Computed values

Compound	Space group	Method	Cell volume per atom [Å3/atom]	measured
ZrLaAs	P4/nmm	PBE	25.0	-
Ga4In3Pd3	Im-3m	r²SCAN+rVV10	18.5	-
Sm2O2Te	I4/mmm	r2SCAN	20.5	volume 20.23 Å³/atom (diffraction)
NpBa2LiO6	Fm-3m	r²SCAN+rVV10	14.4	-